Compound	Space group	Case	expt.	Method	Remark	Result
CoNi	Fd$\bar{3}$m	-	CoNi (Fm-3m): saturation moment per atom = 1.2 μB (extrapolated to 0 K and infinite field, magnetic induction)	rev-vdW-DF2	-	magnetization M 1.11 μB/atom
ordered GaTe$_{0.5}$Se$_{0.5}$	P6$_3$mc	-	GaTe0.5Se0.5 (alloy, monoclinic, C2/m): band gap = 1.8 eV (nanostructure, photoluminescence)	r²SCAN+D3(BJ)	-	computed minimum direct energy gap 0.734 eV
S$_2$Sn	Fd$\bar{3}$m	(0 0 1) surface plane, 5.3 Å thin film	S2Sn (2H polytype, hexagonal layered, P-3m1): electron affinity = 4.16 eV (single crystal, (001) face, 300 K, IPES and XPS secondary electron cut-off)	PW91	-	electron affinity χ 4.82 eV
Ti3Pb	P63/mmc	-	-	EAM (force field)	-	cell volume per atom 22.1 Å^3/atom
C$_2$ScTa	R$\bar{3}$m	(11$\bar{2}$0) surface plane, 4.8 Å thin film	-	DFT-PBE	-	surface energy 3.33 J/m2
Ga3P2As	Cmc21	-	-	DFT-PBEsol	-	formation energy from the elements -0.36 eV/atom
AlCu	P4/mmm	Cu-site Ag, +1.5% biaxial strain in the (001) plane, 1/16 doping	-	DFT-PBEsol	-	near-Fermi-level density of states (DOS, window half-width ≈ 0.4 eV) 0.311 states/eV per atom
anatase HfO2	I41/amd	(110) surface, 4.2 Å film	-	DFT-PBEsol	-	average distance from each atom to its closest neighbor 1.950 Å; slab thickness between the outermost nuclei 2.906 Å; minimum interatomic distance 1.911 Å
Hf$_3$SSe$_7$Zr	Cm	ultrathin sheet, 2L	-	PBE+D3(BJ)	-	ionization energy 5.52 eV
Ga$_2$InN$_7$Sc$_2$Y$_2$	Imm2	-	-	DFT-PBEsol	doubtful: the cell and its end members may not have kept one structure	alloy formation enthalpy from the Imm2 parent compounds Y$_2$Sc$_2$In$_3$N$_7$ and Y$_2$Sc$_2$Ga$_3$N$_7$ 1.970 meV per atom
N$_3$Sc$_2$Y	C2/m	-	-	revPBE	-	computed HOMO-LUMO gap 0.056 eV
Fe2PtNi3	P4/mmm	(110) surface, 3.6 Å film	-	DFT-PBEsol	-	near-Fermi-level density of states (DOS, window half-width ≈ 0.2 eV) 1.132 states/eV per atom; spin polarization near the Fermi level -61.29 %; maximum local spin moment 2.926 μB
S$_4$TaW	-	ultrathin sheet	-	RPBE	-	WF 5.69 eV
SeTeW	Pnma	-	-	PET-OMAD-S+D3(BJ) (machine-learned potential)	-	cell volume per atom 21.2 Å^3/atom
ordered Mg$_{0.5}$Zn$_{0.5}$O	R$\bar{3}$m	(11$\bar{2}$0) surface plane, 7.5 Å thin film	Mg0.5Zn0.5O (alloy, P63mc): band gap = 4.5 eV (film)	PBE+D3	-	computed minimum direct energy gap 0.818 eV
O$_3$Y$_2$	R$\bar{3}$c	neutral O-site vacancy, Y-rich case, periodic cell with 30 atoms	-	DFT-PBE	doubtful: it includes the strain energy of another functional's geometry	defect formation energy 0.72 eV
As$_2$S$_3$	-	neutral As-site vacancy (site 3 of 4) in a sheet, simulation box of 20 atoms	-	DFT-PBEsol	-	vertical height h between the lowest and highest atoms 2.908 Å; mean outward relaxation of the nearest neighbours around the defect -0.584 Å; maximum displacement of a host atom from its unrelaxed position 1.840 Å
orthorhombic tridymite (O$_2$Si)	C222$_1$	O-site As (site 2 of 3), x_As = 12.5%	-	DFT-PBE	-	net magnetic moment of the simulation cell (spin only) 1 μB; maximum local spin moment 0.329 μB
CuNi	P$\bar{6}$m2	(11$\bar{2}$0) surface plane, 6.2 Å thin film	-	optB88-vdW	-	WF 4.44 eV
AgF$_4$La	R$\bar{3}$m	-	-	PBEsol+D3(BJ)	-	lowest ω$_{opt}$(Γ) (< 0 if imaginary) 46.18 cm^-1
AlB$_4$InN$_6$	Cm	neutral B-site vacancy (site 2 of 4), simulation box of 36 atoms	-	DFT-PBEsol	-	mean outward relaxation of the nearest neighbours around the defect 0.267 Å; maximum displacement of a host atom from its unrelaxed position 0.639 Å
InGaS3	R3c	-	-	DFT-PBEsol	-	average electron effective mass 0.07 m_0
AlN$_2$Y	P3m1	-	-	DFT-HSE06	-	computed width of the largest electronic gap close to E$_F$ 1.294 eV; computed HOMO-LUMO gap 1.294 eV
Rh2CdPbGe2	Cm	-	-	DFT (LDA)	-	cell volume per atom 17.5 Å^3/atom
In4TeSeS2	P3m1	As substituting for Se, under -1.5% of biaxial strain in the (0001) plane (on the ordered crystal's own axes), 1 in 4	-	PBE+D3	doubtful	net magnetic moment of the simulation cell (spin only) 0.145 μB; maximum local spin moment 0.045 μB
CN$_2$Nb$_2$Zr	I4/mmm	(0 0 1) surface plane, 13.3 Å thin film	-	DFT-PBE	doubtful: it includes the strain energy of another functional's geometry	surface energy 1.04 J/m2
GeS$_2$	P4$_2$/nmc	ultrathin sheet, 2L	-	HSE06@PBE	-	electron affinity χ 3.99 eV
CaZn2Cu3	Cmmm	-	-	PET-MAD-S 1.6 (machine-learned potential)	-	Hill-averaged shear modulus G$_H$ 38.42 GPa; Young's modulus E in the Hill approximation 99.74 GPa; maximum phonon frequency at Γ (simulation cell) 240.5 cm^-1; alloy formation enthalpy from the P6/mmm parent compounds CaZn$_5$ and CaCu$_5$ -37.83 meV per atom; Poisson's ratio (Voigt–Reuss–Hill average) 0.298; isotropic aggregate V$_P$ 4.556 km/s
LaLuO3	Pnma	-	-	DFT-PBE	-	cell volume per atom 14.7 Å^3/atom
HfAl3	C2/m	Si substituting for Al (site 1 of 3), 1 in 24	-	DFT (LDA)	doubtful: it includes the strain energy of another functional's geometry	ΔE$_{sub}$ -0.01 eV
NRuTa	P4/nmm	(1 0 0) surface plane, 4.5 Å thin film	-	DFT-PBE	-	surface energy 2.67 J/m2
ScNi2	Fd-3m	Al substituting for Ni, 1 in 16	-	DFT-r2SCAN	-	near-Fermi-level density of states (DOS, window half-width ≈ 0.4 eV) 0.716 states/eV per atom